DFT results

1. geikielite (MgTiO3) (space group R-3): r2SCANh calculated minimum vertical gap between the valence and conduction bands 5.04 eV [measured: band gap = 3.7 eV (298 K)]
2. calcium ferrite-type strontium indium oxide: rev-vdW-DF2 calculated minimum vertical gap between the valence and conduction bands 1.94 eV [measured: band gap = 3.6 eV (tunnel structure)]
3. type-a potassium trifluorocuprate(II): B3LYP calculated minimum vertical gap between the valence and conduction bands 4.37 eV
4. lanthanum oxide bromide (space group No. 129): HSE calculated minimum vertical gap between the valence and conduction bands 5.49 eV [measured: band gap = 5.35 eV (powder, diffuse reflectance)]
5. CrO6Sc3 (space group No. 148): r2SCANh calculated minimum vertical gap between the valence and conduction bands 4.46 eV
6. jalpaite Ag3CuS2, structure from r2SCAN relaxation: G0W0@r2SCAN calculated minimum vertical gap between the valence and conduction bands 0.92 eV [measured: band gap = 1.05 eV (room-temperature tetragonal, powder, 300 K, diffuse reflectance)]
7. pyrochlore ytterbium dititanate: HSE06+D3 calculated minimum vertical gap between the valence and conduction bands 4.29 eV
8. LiBa4Ta3O12 (space group P63mc): LDA calculated minimum vertical gap between the valence and conduction bands 3.17 eV